1. Ca3Cu2O4Cl2 (space group I4/mmm): DFT-r2SCAN volume 14 Å³ per atom
2. orthorhombic Mg2Pt2Ga (space group Immm): DFT-PBE volume 18 Å³ per atom
3. monoclinic MgSn2F6 (space group P21/c): DFT-r2SCAN volume 17 Å³ per atom
4. hexagonal Y2Pt3Si (space group P6/mmm): DFT-r2SCAN volume 20 Å³ per atom
5. tetragonal cobalt metaborate (CoB2O4) (space group I-4): r2SCAN+U volume 8 Å³ per atom
6. orthorhombic stannous bromide (SnBr2) (space group Pnma): r2SCAN+rVV10 volume 31 Å³ per atom
7. orthorhombic YSn (space group Pnma): DFT-r2SCAN volume 28 Å³ per atom
8. monoclinic LaNCl (space group C2/m): r2SCAN+rVV10 volume 22 Å³ per atom
9. tetragonal Na2Tl2SI2 (space group I4/mmm): r2SCAN+rVV10 volume 35 Å³ per atom
10. cubic Ca3Ir2 (space group P4132): DFT-r2SCAN volume 22 Å³ per atom
11. tetragonal calcium fluoroberyllate (CaBeF4) (space group I41/amd): DFT-r2SCAN volume 12 Å³ per atom
12. tetragonal LiTlO2 (space group I41/amd): DFT-r2SCAN volume 12 Å³ per atom
13. monoclinic cesium cadmium triiodide (CsCdI3) (space group C2/m): DFT-HSE06 volume 59 Å³ per atom
14. tetragonal strontium sulfate (SrSO4) (space group I41/amd): DFT-HSE06 volume 14 Å³ per atom [experiment: SrSO4 (Pnma): volume = 12.79 Å³/atom (diffraction)]
15. hexagonal La2Rh3Ir3B4 (space group P6/mmm): DFT-r2SCAN volume 14 Å³ per atom
16. monoclinic RbK4Cl5 (space group C2/m): r2SCAN+rVV10 volume 35 Å³ per atom
17. orthorhombic Gd2Pt2Zn (space group Cmmm): DFT-r2SCAN volume 22 Å³ per atom
18. triclinic AgCrF3 (space group P-1): r2SCAN+U volume 14 Å³ per atom
19. trigonal TlPd2Se3 (space group P-3m1): DFT-PBE volume 25 Å³ per atom
20. monoclinic PaOCl3 (space group C2/m): r2SCAN+rVV10 volume 25 Å³ per atom
21. orthorhombic CoFeBO4 (space group Pnma): DFT-r2SCAN volume 9 Å³ per atom
22. FeCoSi (space group Pnma): DFT-r2SCAN volume 11 Å³ per atom
23. SrCaAu2Si2 (space group P-6m2): DFT-r2SCAN volume 23 Å³ per atom
24. RbLiTe (space group P63/mmc): DFT-PBE volume 35 Å³ per atom
25. tetragonal MgNi2ZnSb2 (space group I-42d): DFT-r2SCAN volume 18 Å³ per atom
26. monoclinic Cs2P4O11 (space group C2): DFT-r2SCAN volume 18 Å³ per atom
27. monoclinic KLi2BSe3 (space group P21/m): DFT-PBE volume 29 Å³ per atom
28. KAlC (space group P4/nmm): DFT-r2SCAN volume 23 Å³ per atom
29. monoclinic dimanganese trioxide (Mn2O3) (space group C2/c): r2SCAN+U volume 10 Å³ per atom [experiment: Mn2O3 (Ia-3): volume = 10.48 Å³/atom (diffraction)]
30. rock salt cobalt monohydride: DFT-PBE volume 6 Å³ per atom
31. orthorhombic vanadia (V2O5) (space group Fdd2): r2SCAN+U volume 18 Å³ per atom [experiment: V2O5 (Pmmn): volume = 12.80 Å³/atom (292 K, diffraction)]
32. tetragonal zirconium oxysulfide (space group P4/nmm): DFT-r2SCAN volume 14 Å³ per atom [experiment: ZrOS (P213): volume = 15.40 Å³/atom (diffraction)]